We ran DFT (PBEsol) on chalcopyrite AgGaS$_{2}$ and found that its bulk modulus is 73 GPa. In the lab, it shows a bulk modulus of 60 GPa (give or take 8, by high-pressure x-ray diffraction). When Mo$_{6}$PtAl in Pm-3 is calculated with EAM (force field), the bulk modulus is 231 GPa. When Ga2AlAs3 in Cm is calculated with GFN1-xTB (tight binding), the bulk modulus is 58 GPa. When BaCaTi$_{2}$O$_{6}$ in Fm-3m (lattice fixed to that of BaSrTi$_{2}$O$_{6}$) is calculated with DFT (PBE), the bulk modulus is 155 GPa. We ran PBE+D3(BJ) on GeSSe in P3m1 and found that its bulk modulus is 38 GPa. We ran DFT-LDA on YGaN$_{2}$ in P3m1 and found that its bulk modulus is 138 GPa. When InScAlN$_{3}$ in P2$_{1}$ is calculated with PET-OMat-S+D3(BJ) (machine-learned potential), the bulk modulus is 152 GPa. We ran DFT-LDA on Ga$_{4}$AlIn$_{3}$P$_{8}$ in R3m and found that its bulk modulus is 81 GPa. When Al5P4As in Imm2 is calculated with DFT (PBE), the bulk modulus is 79 GPa. When MnPtS$_{2}$ in C2/m is calculated with PET-OMat-S (machine-learned potential), the bulk modulus is 76 GPa. We ran LDA+SOC on 2H-WTe$_{2}$ and found that its bulk modulus is 45 GPa. We ran PET-OMat-S (machine-learned potential) on SnC$_{4}$ in R3m and found that its bulk modulus is 200 GPa. We ran MACE-MPA-0 (machine-learned potential) on L10 FePd and found that its bulk modulus is 168 GPa. When Sn$_{2}$SbI in P-6m2 is calculated with PET-OMAD-S (machine-learned potential), the bulk modulus is 34 GPa. We ran SevenNet-l3i5+D3(BJ) (machine-learned potential) on SnTiS$_{4}$ in P-3m1 and found that its bulk modulus is 48 GPa. We ran PET-OMat-S (machine-learned potential) on HfNbO4 in #31 and found that its bulk modulus is 209 GPa.